DFT results

Compound; Space group; Case; Method; Cell volume per atom [A^3/atom]; experiment
Cu3Co2; R-3m; biaxially strained by -3% in the (0001) plane; GGA-PBEsol; 10.5; -
AuRb; Pm-3m; -; PBE+D3; 33.6; volume = 34.64 Å³/atom (diffraction)
NiTiGeSi; Pm; uniaxially strained by +1% along [100]; GGA-PBE; 14.6; -
half-Heusler ZnNiSb; -; -; r2SCAN meta-GGA; 17.0; -
AuPd; P4/nmm; -; GGA-PBE; 16.6; -
NiPt; Pmmn; -; EAM (force field); 12.7; -
GeSn2N4; P21/m; biaxially strained by +1% in the (001) plane; GGA-PBE; 15.8; -
TaRuRhCo; Pmmm; -; GGA-PBEsol; 13.4; -
Ga2Ni2ZrSr; Imm2; at p = 0.5 GPa; GGA-PBE; 19.1; -
Al2Ga6NP7; Pm; biaxially strained by -1.6% in the (100) plane; GGA-PBE; 19.1; -
HfSiC2; Pmm2; -; rev-vdW-DF2; 12.4; -
MoWS3Te; P3m1; biaxially strained by +1.5% in the (0001) plane; PET-OMAD-S+D3(BJ) (machine-learned potential); 18.3; -
Ba2Cu2PSb; P-6m2; -; GGA-PBEsol; 25.6; -
WTa2CN2; Pm; uniaxially strained by +1.2% along [001]; GGA-PBEsol; 11.2; -
Ti; Fm-3m; -; GFN1-xTB (tight binding); 18.4; Ti (P63/mmc): volume = 17.66 Å³/atom (diffraction)
BiCuRb4Br3; P-6m2; -; PET-OMat-S (machine-learned potential); 49.4; -